First-principles data

1. Na2Li2Ca8BiSb3O4 in Pmmm, (110) surface: r2SCAN+rVV10 surface energy 0.98 J/m2
2. distorted 1T-NbTe2: r2SCAN+rVV10 volume 26.7 Å³/atom; vs expt.: volume 26.20 Å³/atom (diffraction)